Simulation summary

monoclinic Rh2Ir7La3 [C2/m], palladium on the rhodium site, 1 in every 6 substituted | PET-OMat-S (machine-learned potential) | substitution energy -0.16 eV
trigonal InNO2 [P3_121] | MGGAC | electron effective mass 0.66 m_e
(100) tetragonal AlCd2AgS4 surface [I-42m], t_film = 14.3 Å | PBEsol | ionization potential 6.33 eV
rhombohedral VGaMn3Se8 [R3m], neutral missing selenium atom (next to 3 Mn), 26 atoms per supercell | PBEsol (remark: doubtful) | density of states within about 0.4 eV of the Fermi level 0.461 states/eV per atom | spin polarisation near the Fermi level -16.07 % | net spin moment of the cell 14.62 μB | largest spin moment on one atom 3.106 μB
Ba2Ga3Si [P-6m2] | SevenNet-l3i5 (machine-learned potential) | bulk modulus 39 GPa
Au3Cu2Ge [P4/mmm], (110) surface, 8.8 Å film | HSE06 | work function 4.88 eV
monoclinic BiTe2 [C2/m], neutral missing bismuth atom (site 1 of 2), Te-rich environment, 36 atoms per supercell | rVV10 (remark: doubtful) | formation energy 1.22 eV
In2Ga2N3As [Cm] | r²SCAN | volume 16.0 Å³/atom
(001) orthorhombic AlBiO3 surface [Pcca], t_film = 14.7 Å | LDA | ionization potential 5.81 eV
(010) monoclinic ordered In0.5Al0.5Sb surface [Cm], t_film = 5.6 Å | r2SCAN+D3(BJ) (remark: doubtful) | density of states within about 0.2 eV of the Fermi level 0.358 states/eV per atom
(11-20) hexagonal Sc4GaC2Bi surface [P-6m2], t_film = 8.4 Å | PBEsol | density of states within about 0.2 eV of the Fermi level 0.388 states/eV per atom
(10-10) hexagonal InPtNd surface [P-62m], t_film = 6.5 Å | PBEsol | surface energy 1.23 J/m2
monoclinic ordered RhAsTe0.5Se0.5 [P2_1] | HSE06 | volume 18.5 Å³/atom
(010) monoclinic Zn2SrCs2Se4 surface [C2/m], t_film = 8.5 Å | HSE06 | theoretical band gap 2.22 eV
(110) orthorhombic CuPtFe surface [Imm2], t_film = 8.6 Å | r²SCAN | magnetic moment 1.16 μB/atom
monoclinic Ta3Zr5C4 [Cm] | HSE06 | bulk modulus 166 GPa
CaMnCl4, Al substituting for Mn in a sheet, 1 in 6 | PBEsol | electron affinity 3.92 eV
trigonal PtNi3O8 [P-3m1] | r2SCAN+rVV10 | formation energy -0.83 eV/atom
Ba2Cu4SnGe3 [P-4m2], neutral Ge vacancy (4-fold site), 30-atom cell | BEEF-vdW | density of states within about 0.4 eV of the Fermi level 0.529 states/eV per atom
monoclinic ordered Cd0.4Hg0.6S0.2Te0.8 [Cm], neutral missing mercury atom (site 1 of 3), 30-atom cell, μi = μi(pure element) | PET-MAD-S 1.6 (machine-learned potential) | formation energy 1.37 eV
(110) tetragonal Ga2PdMn surface [P4/mmm], t_film = 7.9 Å | HSE06 | magnetic moment 0.91 μB/atom
Cs2MoBr6 [Fm-3m], Al substituting for Mo, 1 in 4 | r2SCAN+D3(BJ) | density of states within about 0.4 eV of the Fermi level 0.353 states/eV per atom | spin polarisation near the Fermi level 76.24 % | net spin moment of the cell 5 μB | largest spin moment on one atom 1.408 μB
(010) orthorhombic Cd3S2Te surface [Imm2], t_film = 19.3 Å | MGGAC | electron affinity 3.99 eV
hexagonal InNbTaC [P-6m2], neutral tantalum on the indium site (next to 6 In and 6 Ta), 32-atom cell, μi = μi(pure element) | HSE06 (remark: doubtful: it includes the strain energy of another functional's geometry) | formation energy 0.18 eV
Na4Zr2Ge4SO13 [P1] | r²SCAN | theoretical widest gap near the Fermi level 4.072 eV | theoretical gap between filled and empty levels 4.072 eV
(010) orthorhombic tellurium(IV) oxide surface [Fdd2], t_film = 10.6 Å | HSE06 | electron affinity 2.16 eV
(010) monoclinic ordered In0.4Al0.6P0.8Sb0.2 surface [Cm], t_film = 4.1 Å | r2SCAN+SOC (remark: doubtful: it includes the strain energy of another functional's geometry) | surface energy 0.60 J/m2
cubic hafnium vanadate [Pa-3], antimony on the hafnium site, 1 in every 4 substituted | r2SCAN+rVV10 | substitution energy 7.84 eV
B20 RuGe [P213] | PBE0 (remark: doubtful) | theoretical widest gap near the Fermi level 1.265 eV | theoretical gap between filled and empty levels 1.265 eV [measured: band gap 0.15 eV (B20 cubic, ceramic, electrical resistivity)]
Bi2ZnF12, oxygen on the fluorine site (site 2 of 6) in a sheet, O doping level: 8.33% | r²SCAN | net spin moment of the cell 1 μB
YPt2Ga, (10-10) film, about 11 Å thick (on the ordered crystal's own axes) | PBEsol | density of states within about 0.2 eV of the Fermi level 0.481 states/eV per atom
cubic NbCs2I6 [Fm-3m] | PET-OMAD-S (machine-learned potential) | volume 40.1 Å³/atom